First-principles data

compound	space group	case	functional	result	experimental value
Pb₂Ag₅O₆	P3̄1m, No. 162	C_{O} defect, substitution level 1/12	r²SCAN	density of states within about 0.4 eV of the Fermi level 0.172 states/eV per atom	-
Tl2HgSnTe4	I-42m	-	HSE06	volume 33.9 Å³/atom	volume = 31.54 Å³/atom (175 K, diffraction)
ZnLiRbTe₂	I4̄m2, No. 119	-	HSE06	lattice constant a 6.287 Å; lattice constant b 6.287 Å; lattice constant c 15.31 Å; density 4.534 g/cm³; mean distance to the nearest neighbour 2.957 Å; mean distance from Te to its 4 nearest neighbours 2.732 Å	-
Al₅Pt₄Rh	P4/m, No. 83	(110) face, 14.3 Å thick film	HSE06	calculated band gap 0.00 eV	-